Simulation summary

Formula, Symmetry, System, observed, Functional, Remark, Result
LT-ZrMo₂O₈, -, -2% uniaxial strain parallel to [001], -, r2SCAN, -, lowest Γ-point phonon frequency excluding acoustic modes (imaginary reported as negative) 27.55 1/cm; one-third of the trace of the high-frequency dielectric tensor 3.476; orientationally averaged refractive index in the long-wavelength limit 1.864
LiLuC, F4̄3m, -, -, PBEsol, -, bulk modulus B 102 GPa
BeO, P4₂/mnm, -, "BeO (wurtzite, P63mc): band gap = 10.5 eV (approximate value)", MN15, -, computed E_g (direct) 10.75 eV
Y3GaO6, Cmc21, at 4 GPa, -, HSE06, -, average volume per atom 13 A^3/atom
GaAsO4, I-4, -, -, SevenNet-0 (machine-learned potential), -, elastic constant C44 18.65 GPa; Poisson's ratio from the Hill-averaged bulk and shear moduli 0.226; longitudinal sound speed in the polycrystalline material 3.480 km s⁻¹; aggregate shear-wave velocity V_S 2.071 km s⁻¹; Debye temperature Θ_D from the average sound velocity 266.0 K
KAlO₂, P6₃/mmc, -, "KAlO2 (cubic, Fd-3m): refractive index = 1.603 (single crystal, at 589 nm)", r2SCAN+D3(BJ)-ATM, -, lowest Γ-point phonon frequency excluding acoustic modes (imaginary reported as negative) 97.91 1/cm; one-third of the trace of the high-frequency dielectric tensor 3.065; orientationally averaged refractive index in the long-wavelength limit 1.751; extraordinary minus ordinary refractive index 0.016
PdNb₂S₄Se₂, C2/m, +1% uniaxial strain parallel to [010], -, r2SCAN+D3(BJ), -, unit-cell parameter a 12.11 angstrom; cell parameter along the b axis 3.334 angstrom; lattice parameter c 9.939 angstrom; density ρ 5.270 g/cm³; average distance from each atom to its closest neighbor 2.426 angstrom; min. Nb–1NN distance 2.481 angstrom
NaLiSe, P4/nmm, -, -, PET-OMat-S+D3(BJ) (machine-learned potential), -, lowest Γ-point phonon frequency excluding acoustic modes (imaginary reported as negative) 103.6 1/cm
Ti₆HfAl, P6̄m2, biaxially strained by +1% in the (0001) plane, -, mBEEF, -, N(E) within ~0.2 eV of E_F 0.830 states/eV per atom; total energy per atom referenced to zero strain 0.472 meV/atom; mean in-plane stress σ_∥ (positive = tensile) 1.623 GPa
HfZr₃Ti₂N₆, P3̄m1, -, -, HSE06, -, computed E_gap 0.0 eV
NaCaLaBr₆, P3, biaxially strained by -1.5% in the (112̄0) plane, -, r2SCAN, without LO-TO splitting, highest-frequency Γ mode without LO–TO splitting 153 1/cm
HfTiC2, Pmmn, -, -, HSE06, -, computed E_gap 0.0 eV
Cd₃ZnSe₄, I4̄2m, -, -, Stillinger-Weber (force field), -, highest phonon frequency at q = 0 for the cell used in the calculation 301.1 1/cm
NbWAu8, Cmmm, -, -, HSE03, -, average volume per atom 17 A^3/atom
RbMgAuSe₂, Cmme, in the unit cell of RbMgAuTe₂, -, WC, -, computed E_gap 1.8 eV
CaAl₂S₄, I422, -, -, PET-OMat-S (machine-learned potential), -, bulk modulus B 40 GPa
HfGeO₄, P4̄2₁m, -, HfGeO4 (I41/a): volume = 10.34 Å³/atom (diffraction), PET-OMAD-S (machine-learned potential), -, average volume per atom 11 A^3/atom
Ti₂CuAl₉, P3̄m1, -, -, r2SCAN+SOC, -, computed E_gap 0.0 eV
ZrCo₃Al₂, P4/mmm, -, -, SevenNet-0 (machine-learned potential), -, elastic constant C44 61.97 GPa; Poisson's ratio from the Hill-averaged bulk and shear moduli 0.362; longitudinal sound speed in the polycrystalline material 5.968 km s⁻¹; aggregate shear-wave velocity V_S 2.774 km s⁻¹; Debye temperature Θ_D from the average sound velocity 392.8 K
ZrTiFe₄, F4̄3m, -, -, PBEsol, doubtful, heat of formation -0.3 eV per atom
Hf₃Zn₂Sn, P4/mmm, -, -, PET-OMat-S (machine-learned potential), -, bulk modulus B 102 GPa
AgAlSnS4, I-4, -, -, r2SCAN, -, average volume per atom 24 A^3/atom
HfRuIrTl, F4̄3m, -, -, PBEsol, -, N(E) within ~0.2 eV of E_F 0.161 states/eV per atom; mean carrier speed at the Fermi energy 4.026 10⁵ m/s
Co₂GaGe, Fm3̄m, biaxially strained by +1.5% in the (001) plane, -, rev-vdW-DF2, -, average volume per atom 12 A^3/atom
ZrVW₂, P4/mmm, in the unit cell of NbVW₂, -, r2SCAN, -, basal-plane ρλ 4.949 10⁻¹⁶ Ω m²; ρλ product along [001] 5.553 10⁻¹⁶ Ω m²
rhombohedral S, R-3, at 1 GPa, "S (R-3) at ambient pressure: highest zone-centre phonon = 471 cm⁻¹ (183 K, Raman)", HSE06+D3, without LO-TO splitting, highest-frequency Γ mode without LO–TO splitting 497 1/cm
Au3Ag2, C2/m, -, -, LDA, doubtful: it includes the strain energy of another functional's geometry, heat of formation 0.0 eV per atom
zinc blende MgSe, -, biaxially strained by -1.5% in the (001) plane, -, LDA, without LO-TO splitting, highest-frequency Γ mode without LO–TO splitting 288 1/cm
Cs₂TeO₄, I4/mmm, -, -, HSE06, doubtful: two programs disagree under PBEsol, computed E_g (direct) 3.619 eV
MgGaTlSe2Te2, C2, +3% shear strain between [001] and [010], -, r2SCANh, -, computed E_g (direct) 1.351 eV
Ba₂AgAuAsP, Cm, -, -, r2SCAN+SOC, doubtful: it includes the strain energy of another functional's geometry, heat of formation -1.0 eV per atom
Mg₃CdB₈, P6/mmm, -, -, MACE-MPA-0 (machine-learned potential), -, heat of formation 0.0 eV per atom